crystal; symmetry; system; functional; result; experiment
CaCu5-type Ni5Th(21-31) slab; -; -; r2SCAN meta-GGA; surface energy per unit area 2.2 J/m2; -
L21 Co2MnSn; -; -; r2SCAN meta-GGA; magnetic moment 1.3 μB/atom; saturation moment per atom = 1.27 μB (saturation magnetisation)
NSiTi2; P63/mmc; dilute limit of O doping; r2SCAN meta-GGA; "ΔH_sol(O on N site) -3.77 eV; E_sol(O_N) at the solubility limit 0.74 eV; volume change per O atom substituting for N -0.3 Å3"; -
Ca2InN; Cmcm; temperature: 1000; PET-MAD corrected by r²SCAN; difference between the highest and lowest linear thermal expansion coefficients along the crystallographic axes over 300–1000 K, from molecular dynamics with a DFT-corrected machine-learning potential 4.8 ×10⁻⁶ K⁻¹; -
Co3Ge5Sc2; Cmc21; dilute limit of Ga doping; r2SCAN meta-GGA; "enthalpy of dissolution per Ga atom -0.08 eV; heat of solution of gallium at its solubility limit 0.11 eV; misfit volume of Ga 0.1 Å3; change in heat of solution ΔH_sol on going from the elemental reference to saturation 0.20 eV"; -
AlGeSc; Cmcm; -; r2SCAN meta-GGA; magnetic moment 0.0 μB/atom; -
CaNiO9P2V; Pnma; -; r²SCAN+U; mean atomic volume 12 Å^3/atom; volume = 11.89 Å³/atom (diffraction)
CdTe3Zn2; Cc; -; r2SCAN meta-GGA; optical dielectric constant calculated with r2SCAN 7.79; -
Al4CaO8Sr; Imm2; neutral Al vacancy, Al-rich; r2SCAN meta-GGA; E_f 11.9 eV; -
Ag2BaTe2; Pnma; -; r2SCAN meta-GGA; "theoretical density 6.65 g/cm3; E_hull (compound itself excluded from the hull) -20 meV atom⁻¹; cohesion energy 3.39 eV atom⁻¹"; -
BiSbO4; P21/c; -; r²SCAN+rVV10; mean atomic volume 14 Å^3/atom; BiSbO4 (C2/c): volume = 12.86 Å³/atom (293 K, diffraction)
α-NbO2; I41/a; -; r²SCANh; "computed minimum direct energy gap 1.48 eV; theoretical density 5.92 g/cm3; E_hull (compound itself excluded from the hull) -28 meV atom⁻¹"; density = 5.9 g/cm³ (tetragonal, theoretical density)
Au2Sc2Sn(110) slab; P4/mbm; -; r²SCAN+rVV10; surface energy per unit area 1.5 J/m2; -
OScY3; Pm-3m; -; r²SCAN+rVV10; mean atomic volume 23 Å^3/atom; -
In16ReTi47; Cm; -; DFT (PBEsol); bulk modulus 120 GPa; -
layered CrLiO2; -; -; r²SCAN+rVV10; magnetic moment 0.0 μB/atom; -